Simulation summary

According to MACE-MPA-0 (machine-learned potential), Zr$_2$CoRh (space group P4/mmm) (remark: without LO-TO splitting) has a highest optical phonon frequency at Γ of 198 cm⁻¹. At the HSE06+D3(BJ) level, orthorhombic copper germanate (space group Pmma) (remark: not the ground state; without LO-TO splitting) shows a highest optical phonon frequency at Γ of 900 cm⁻¹. Measurements on CuGeO3 (Pmma) find a highest zone-centre phonon of 880 cm⁻¹ (orthorhombic, powder, 300 K, FT-Raman spectroscopy). At the MACE-MPA-0 (machine-learned potential) level, Li$_3$Nb$_2$BiO$_9$ (space group P$\bar{3}$m1) (remark: without LO-TO splitting) shows a highest optical phonon frequency at Γ of 852 cm⁻¹. At the DFT-PBEsol level, CaCd$_2$Zn$_2$Te$_5$ (space group R3m) (remark: without LO-TO splitting) shows a highest optical phonon frequency at Γ of 230 cm⁻¹. At the DFT-PBEsol level, elpasolite Cs$_2$KScCl$_6$ (remark: without LO-TO splitting) shows a highest optical phonon frequency at Γ of 303 cm⁻¹. At the DFT-PBEsol level, Ta5NbCN2 (space group P3m1) (remark: without LO-TO splitting) shows a highest optical phonon frequency at Γ of 665 cm⁻¹. At the DFT (r2SCAN) level, ZrCo$_2$As$_2$ (space group I4/mmm) (remark: without LO-TO splitting) shows a highest optical phonon frequency at Γ of 322 cm⁻¹. According to hybrid DFT (HSE06), Y$_2$TeH$_4$ (space group R$\bar{3}$m) (remark: without LO-TO splitting) has a highest optical phonon frequency at Γ of 1152 cm⁻¹. At the DFT-PBEsol level, ZnNiP (space group F-43m) (remark: without LO-TO splitting) shows a highest optical phonon frequency at Γ of 297 cm⁻¹. According to r2SCAN+D3(BJ), Hf$_2$SnSSe$_5$ (space group Cm) (+2% uniaxial strain parallel to [010]) (remark: without LO-TO splitting) has a highest optical phonon frequency at Γ of 290 cm⁻¹. According to optB88-vdW, LaBrI2 (space group Cmcm) (remark: without LO-TO splitting) has a highest optical phonon frequency at Γ of 162 cm⁻¹. According to DFT (r2SCAN), K3H2F (space group I4/mmm) (remark: without LO-TO splitting) has a highest optical phonon frequency at Γ of 742 cm⁻¹.